Simulation summary

[r2SCAN] NbW2Mo in Pm, no. 6, -0.75% uniaxial deformation along [100]: volume per atom = 16 Å^3/atom
[r2SCAN] Ti4VCN4 in Immm, -0.5% biaxial strain in the (001) plane: volume per atom = 9 Å^3/atom
[SevenNet-l3i5 (machine-learned potential)] Li3SbO3 in I-43m, no. 217: volume per atom = 12 Å^3/atom
[PBE+D3(BJ)] HfAsI in P3m1: volume per atom = 27 Å^3/atom
[SevenNet-0+D3(BJ) (machine-learned potential)] HfPtSe4 in P2/m, no. 10, +2.4% biaxial strain parallel to (100): volume per atom = 22 Å^3/atom
[PBE+D3(BJ)] wurtzite CuCl in P63mc, no. 186, +1% uniaxial deformation along [1-100]: volume per atom = 19 Å^3/atom [expt.: unstrained CuCl (P63mc): volume 21.25 Å³/atom (diffraction)]
[PBE] SnSiO4 in Pmma, at 6 GPa: volume per atom = 21 Å^3/atom
[r2SCAN+D3(BJ)] SbB7P8 in Pmm2, no. 25: volume per atom = 17 Å^3/atom